When Si16Ta7W (I4/mmm, No. 139) is calculated with r²SCAN, the net magnetic moment is 0.00 μB per atom. We ran r2SCAN+rVV10 on RbPb2BiSe4 (R-3m) and found that its net magnetic moment is 0.00 μB per atom. When a (010)-oriented FI6Nb3 surface (Cmce, No. 64) is calculated with r2SCAN+rVV10, the ionization potential is 5.10 eV. When Li3Tc2O8F (Pnma) is calculated with r2SCAN+rVV10, the formation energy is -1.99 eV per atom. We ran r²SCAN on CsO8Pd2Rh2 (C2/m, No. 12) and found that its volume is 12.4 Å³ per atom. When HgLi2S2 (Pna2_1, No. 33) is calculated with r2SCAN+rVV10, the shear modulus is 10 GPa and the Young's modulus is 25 GPa. We ran HSE on Mg13Zn7Sb4O28F4 (I-42m) and found that its computed least direct gap is 3.38 eV. When a (210)-oriented surface of Mn3V2O8 (manganese orthovanadate) (P4_332, No. 212) is calculated with r2SCAN+U, the surface energy is 0.92 J/m². We ran r²SCAN on In2TeSe (R3m) and found that its net magnetic moment is 0.00 μB per atom. When Ag2S3Ti (P3, No. 143) is calculated with r2SCAN+rVV10, the density is 5.09 g/cm³, the energy above competing phases is 39 meV/atom and the cohesive energy is 4.19 eV/atom. When Au2Ga4Ge2Ni (P-3m1, No. 164) is calculated with GGA-PBEsol, the density is 9.18 g/cm³, the energy above competing phases is 40 meV/atom and the states at Fermi level is 0.39 per eV per atom. When BaBiKO6Zr (F-43m, No. 216) is calculated with GGA-PBEsol, the shear modulus is 89 GPa and the Young's modulus is 221 GPa. We ran r2SCAN+U on Mn5O8 (C2/m) and found that its largest atomic moment is 4.10 μB, its magnetisation is 0.00 T and its lead of parallel spins over the best other order is -1 meV per magnetic atom. Experiment gives it an ordered moment of 3.8 μB (for Mn, 9 K, neutron powder diffraction). We ran r²SCAN on Co9Ga8Sb2 (C2/m, No. 12) and found that its density is 8.53 g/cm³, its energy above competing phases is 52 meV/atom, its cohesive energy is 3.83 eV/atom and its states at Fermi level is 0.37 per eV per atom. We ran r²SCAN on NiSc (Pnma, No. 62) and found that its density is 5.28 g/cm³, its energy above competing phases is 20 meV/atom, its cohesive energy is 4.79 eV/atom and its states at Fermi level is 0.70 per eV per atom. We ran r2SCAN+D4 on V2O5 (C2/m) and found that its volume is 14.4 Å³ per atom. When V2O5 (Pmmn) is measured, the volume is 12.80 Å³/atom (292 K, diffraction).